Calculated properties

## ZrTiO4 in Pmma, -1.5% biaxial strain in the (001) plane
PBEsol results
volume: 12.6 Å³/atom

## tetragonal CaRu2PAs in I4mm, tetragonal
PBEsol results
volume: 16.7 Å³/atom

## hexagonal Nb3C2 in P6_3/mmc, hexagonal
PBEsol results
volume: 13.1 Å³/atom

## cubic Mo2Co in Fm-3m, cubic, external pressure of 6 GPa
PET-OMAD-S (machine-learned potential) results
volume: 14.8 Å³/atom

## h-BN in P63/mmc, at 2 GPa
rev-vdW-DF2 results
volume: 8.5 Å³/atom
experiment: BN (P63/mmc) at ambient pressure: volume = 9.04 Å³/atom (diffraction)

## MnTiO3 in R3c, at 2.5 GPa
PBEsol results
volume: 10.4 Å³/atom
experiment: MnTiO3 (R-3) at ambient pressure: volume = 10.89 Å³/atom (diffraction)

## hexagonal Be2Cr in P6_3/mmc, hexagonal, (10-10) in-plane biaxial strain of -1.6%
MACE-MPA-0 (machine-learned potential) results
volume: 8.5 Å³/atom

## tetragonal ordered ZnS0.5Te0.5 in P-4m2, tetragonal, (110) in-plane biaxial strain of -0.75%
PET-OMAD-S (machine-learned potential) results
volume: 23.2 Å³/atom

## trigonal CuPd2AuSn2 in P-3m1, trigonal, external pressure of 5 GPa
PBE results
volume: 17.0 Å³/atom

## orthorhombic chromium niobate in Cmmm, orthorhombic, [010] axis strained uniaxially by +1.5%
PBE results
volume: 11.1 Å³/atom

## orthorhombic PtCo2GaAl2 in Cmmm, orthorhombic
PET-OMat-S (machine-learned potential) results
volume: 12.9 Å³/atom

## tetragonal lead titanate in P4mm, tetragonal, (110) in-plane biaxial strain of -1%
PET-OMat-S (machine-learned potential) results
remark: doubtful: it relaxed to a cell whose proportions differ from the given one's by over 8%
volume: 13.8 Å³/atom
experiment: unstrained PbTiO3 (P4mm): volume = 12.68 Å³/atom (298 K, diffraction)

## rutile magnesium fluoride, (001) in-plane biaxial strain of -0.8%
CHGNet 0.3.0 (machine-learned potential) results
volume: 11.2 Å³/atom
experiment: unstrained MgF2 (P42/mnm): volume = 10.88 Å³/atom (diffraction)

## monoclinic WZr2SnS8 in C2/m, monoclinic
PBEsol results
volume: 22.4 Å³/atom

## orthorhombic Ba3Zr2SnO9 in Cmmm, orthorhombic
PBE results
volume: 14.9 Å³/atom

## tetragonal Cr2FeRuN in P4/mmm, tetragonal
PET-OMat-S (machine-learned potential) results
volume: 10.8 Å³/atom

## orthorhombic BaGd2S4 in Pnma, orthorhombic
PBE+U results
volume: 26.6 Å³/atom

## monoclinic tungsten trioxide in P2_1/c, monoclinic
PBE results
volume: 14.3 Å³/atom
experiment: volume = 13.22 Å³/atom (diffraction)

## MoPt2-type VNi2, (010) in-plane biaxial strain of +0.75%
PET-OMAD-S (machine-learned potential) results
volume: 11.0 Å³/atom
experiment: unstrained VNi2 (Immm): volume = 11.57 Å³/atom (diffraction)

## CaCu5-type YCo5, (0001) in-plane biaxial strain of -0.5%
SevenNet-l3i5 (machine-learned potential) results
volume: 13.8 Å³/atom
experiment: unstrained YCo5 (P6/mmm): volume = 14.06 Å³/atom (diffraction)

## Na2MgSe2 in Ibam, +1.2% uniaxial strain along [001]
LDA results
volume: 24.3 Å³/atom

## CdHgAsI in R3m, +1.5% biaxial strain in the (11-20) plane
PBEsol results
volume: 34.1 Å³/atom

## rhombohedral Zr3O in R32, rhombohedral, [11-20] axis strained uniaxially by -3%
LDA results
volume: 16.9 Å³/atom
experiment: unstrained Zr3O (R-3c): volume = 17.83 Å³/atom (diffraction)

## tetragonal ordered SrZr0.5Ti0.5O3 in P4mm, tetragonal
SevenNet-0 (machine-learned potential) results
volume: 13.8 Å³/atom